Simulation summary

[DFT-r2SCAN] BaRhSi2 (space group No. 63): Re(ε) at 633 nm = -0.74, ε″(633 nm) = 9.3
[DFT-r2SCAN] Zr6CoRh (space group No. 139): calculated band-gap energy = 0.00 eV
[DFT-r2SCAN] Li2CdUSe4 (space group No. 10): energy above the hull (EAH) = 35 meV/atom, cohesive energy per atom = 3.78 eV per atom, mass density = 6.18 g cm⁻³
[DFT-r2SCAN] Sr2CaCu (space group Cmcm): mean Bader atomic volume of strontium = 30.6 Å^3, mean Bader atomic volume of calcium = 37.4 Å^3, mean Bader atomic volume of copper = 54.8 Å^3
[DFT-r2SCAN] Ca3Cu2Sn3 (space group No. 12): product of resistivity and electron mean free path along the least favourable axis = 41.8 ×10⁻¹⁶ Ω m²
[DFT-r2SCAN] BaCu3S3 (space group No. 223): ΔHf = -0.91 eV per atom
[DFT-r2SCAN] CaCuSbSe3 (space group No. 11): ΔHf = -0.86 eV per atom
[r²SCAN+rVV10] Mg2InBi2 (space group P21/m): number of electrons in occupied 5s states per In atom = 1.5, In 5s-band center vs. EF (occupied states) = -4.60 eV, number of electrons in occupied 5p states per In atom = 1.8, number of electrons in occupied 6s states per Bi atom = 1.8, Bi 6s-band center vs. EF (occupied states) = -10.80 eV, number of electrons in occupied 6p states per Bi atom = 4.1
[DFT-r2SCAN] ZnScGaO4 (space group No. 160): band gap pressure coefficient = 22.9 meV/GPa, calculated band gap volume deformation potential = -4.25 eV, calculated V(∂Eg^dir/∂V) = -4.29 eV, bulk modulus −V(∂P/∂V) = 186 GPa
[DFT-r2SCAN] Y2In2AlSn3 (space group No. 47): closest In–Al contact distance = 3.14 Å, closest In–Sn contact distance = 3.17 Å, closest Y–Sn contact distance = 3.20 Å
[DFT-HSE06] Li4RaN2 (space group No. 141): calculated band-gap energy = 1.01 eV
[DFT-r2SCAN] AgInGeO4 (space group No. 82): bulk modulus K = 63 GPa
[DFT-r2SCAN] Mg2PtZn (space group Pmmn): modulus of the zinc nuclear quadrupole coupling e²Qq/h = 6.34 MHz, highest nuclear quadrupole resonance frequency of zinc = 1.86 MHz
[DFT-r2SCAN] NaYbS2 (space group No. 166): net spin moment = 0.00 μ_B/atom; vs lab value: saturation moment per atom 0.4 μB (in a saturating field, in the basal plane, high-field magnetization)
[DFT-HSE06] Tl3Tm2ScS6 (space group No. 12) (remark: 4f levels left out): calculated band-gap energy = 1.68 eV
[r²SCAN+U] Cr3B7O13F (space group No. 219): V/N = 9.2 Å³ per atom
[DFT-r2SCAN] YW2Fe10 (space group No. 71): Fermi-level density of states = 0.51 per eV per atom
[DFT-r2SCAN] CaAg10Ga2 (space group No. 69): product of resistivity and electron mean free path along the least favourable axis = 17.0 ×10⁻¹⁶ Ω m²
[r²SCAN+U] LiCrVO4 (space group No. 74): ΔHf = -2.44 eV per atom
[r²SCAN+U] Cs2Mo3O(PO4)(P2O7)2 (space group No. 11): ΔHf = -2.42 eV per atom
[DFT-r2SCAN] NaSr3Gd(PO4)3F (space group No. 147): magnetisation μ0M = 0.29 T
[DFT-r2SCAN] ordered YMg0.5Zn1.5 (space group No. 164): L* value = 78, colour parameter a* = 1, CIELAB b* (+ yellow, − blue) = -1, C*ab = 1
[DFT-r2SCAN] HfMn2Si2 (space group No. 139): mean Bader atomic volume of hafnium = 13.9 Å^3, mean Bader atomic volume of manganese = 12.0 Å^3, mean Bader atomic volume of silicon = 16.6 Å^3
[DFT-HSE06] PbSbO(PO4) (space group P-1): calculated band-gap energy = 3.97 eV